EuMgP4Th2 [R-3m] was studied in DFT (r2SCAN) (remark: the magnetic order is undecided), where its magnetization M equals 0.00 Bohr magnetons per atom.

Within r2SCAN+D4, HgO2Pt [P2_1/c] is found to have a magnetization M of 0.00 Bohr magnetons per atom.

NaAl2PS6 [I4/mcm] was studied in DFT (r2SCAN), where its magnetization M equals 0.00 Bohr magnetons per atom.

SrCuSi [P63/mmc] was studied in DFT (r2SCAN), where its magnetization M equals 0.00 Bohr magnetons per atom.

Within r2SCAN+U, Li13Co6RuO20 [P2] is found to have a magnetization M of 0.08 Bohr magnetons per atom.

Within r2SCAN+D4, NH4H2PCl2 [C2/m] is found to have a magnetization M of 0.00 Bohr magnetons per atom.

Within DFT (PBE), CrCs2F6Tl [Fm-3m] is found to have a magnetization M of 0.00 Bohr magnetons per atom.

Within DFT (PBEsol), AlMnNi6 [P4/mmm] is found to have a magnetization M of 0.60 Bohr magnetons per atom. In the lab, AlMnNi6 (alloy, Pm-3m) shows a saturation moment per atom of 0.4662 μB (vibrating sample magnetometer down to 4.2 K).

Within r2SCAN+rVV10, MnPTe3 [R-3] is found to have a magnetization M of 0.00 Bohr magnetons per atom.

Within hybrid DFT (HSE06), Ca2F7La [I4/mmm] is found to have a magnetization M of 0.00 Bohr magnetons per atom.

Within DFT (r2SCAN), Ti5Mo2C3N4 [R3m] is found to have a magnetization M of 0.00 Bohr magnetons per atom.

Within r2SCAN+rVV10, BrHOSn [C2/m] is found to have a magnetization M of 0.00 Bohr magnetons per atom.

CoCr3S6 [R-3] was studied in DFT (r2SCAN), where its magnetization M equals 0.30 Bohr magnetons per atom.

BaCl5Tl3 [P4/nmm] was studied in r2SCAN+rVV10, where its magnetization M equals 0.00 Bohr magnetons per atom.

HfMn2V [Fm-3m] was studied in DFT (PBEsol) (remark: the magnetic order is undecided), where its magnetization M equals 0.12 Bohr magnetons per atom.

Li2MgSn [Fm-3m] was studied in DFT (PBE), where its magnetization M equals 0.00 Bohr magnetons per atom.